Q: What does r²SCAN give for Zr4NbGa3 (I4/mcm)?
A: The lattice constant a is 10.77 Å and the lattice constant c is 5.303 Å.

Q: What does r²SCAN give for Ti2Mo5 (#166)?
A: The lattice constant a is 4.438 Å, the lattice constant c is 19.23 Å, the density is 8.740 g/cm³, the mean distance to the nearest neighbour is 2.679 Å and the shortest distance between two atoms is 2.659 Å.

Task: estimate the HSE06 result for ScAlO3 perovskite (#62).
Answer: lattice constant a 5.212 Å, lattice constant b 7.209 Å and lattice constant c 4.923 Å
In the lab, it shows a = 5.232, b = 7.204, c = 4.937 Å (diffraction, on the paper's own axes).

Task: estimate the r²SCAN result for MgCdZn2Te4 (#156).
Answer: lattice constant a 4.444 Å and lattice constant c 14.73 Å

Q: What does r²SCAN give for the Zn(In) defect in Au3Ag7In2 (#10) (1 of 4 replaced)?
A: The lattice constant a is 4.036 Å, the lattice constant b is 4.120 Å, the lattice constant c is 14.10 Å, the mean distance from the doped site to its 8 nearest neighbours is 2.709 Å and the change in volume per atom is -2.008 %.

Q: What does r²SCAN give for the Ca(Ba) defect (site 2 of 2) in Ba3ZrFe2O9 (#164) (1 of 9 replaced) (remark: doubtful: the cells may differ in a second way, such as a distortion that only some of them made, so their differences needn't come from the stated change)?
A: The lattice constant a is 5.670 Å, the lattice constant c is 6.980 Å and the change in volume per atom is -0.447 %.

Task: estimate the r²SCAN result for Ga7As3Sb4 (Cm).
Answer: lattice constant a 7.278 Å, lattice constant b 4.202 Å and lattice constant c 24.15 Å

Task: estimate the r²SCAN result for Ru2NiGeSi2 (#123).
Answer: lattice constant a 2.964 Å, lattice constant c 8.456 Å, density 8.710 g/cm³, mean distance to the nearest neighbour 2.501 Å and shortest distance between two atoms 2.450 Å

Q: What does r²SCAN give for the P(N) defect in InBN2 (#122) (1 of 16 replaced)?
A: The lattice constant a is 4.580 Å, the lattice constant c is 7.678 Å, the mean distance from the doped site to its 2 nearest neighbours is 1.927 Å and the change in volume per atom is 4.340 %.

Q: What does r²SCAN give for KH2CoPO5 (#31)?
A: The lattice constant a is 5.580 Å, the lattice constant b is 8.207 Å and the lattice constant c is 4.779 Å.

Task: estimate the HSE06 result for Te substituting for Mg in chalcopyrite MgSiAs2 (I-42d) (1 in 10).
Answer: lattice constant a 6.000 Å, lattice constant c 10.53 Å and change in volume per atom 1.117 %

Q: What does r²SCAN give for SrLaRu2Ge2 (#99)?
A: The lattice constant a is 4.359 Å and the lattice constant c is 7.184 Å.

Q: What does r²SCAN give for the Se(P) defect (site 1 of 3) in In6N2P3As (#156) (1 of 9 replaced)?
A: The lattice constant a is 3.997 Å, the lattice constant c is 19.83 Å, the mean distance from the doped site to its 4 nearest neighbours is 2.696 Å and the change in volume per atom is 1.299 %.

Task: estimate the PBEsol result for Fe5Pt2Ni5 (#12).
Answer: lattice constant a 10.89 Å, lattice constant b 3.624 Å, lattice constant c 7.951 Å, density 11.45 g/cm³, mean distance to the nearest neighbour 2.470 Å and β of the conventional cell 117.1 °

Task: estimate the r²SCAN result for Ga3N2P (#8).
Answer: lattice constant a 12.71 Å, lattice constant b 3.402 Å and lattice constant c 8.026 Å

Task: estimate the r²SCAN result for the Cd(Ga) defect in IrPdCuGa (#216) (1 of 8 replaced).
Answer: lattice constant a 6.021 Å, mean distance from the doped site to its 8 nearest neighbours 2.697 Å and change in volume per atom 1.353 %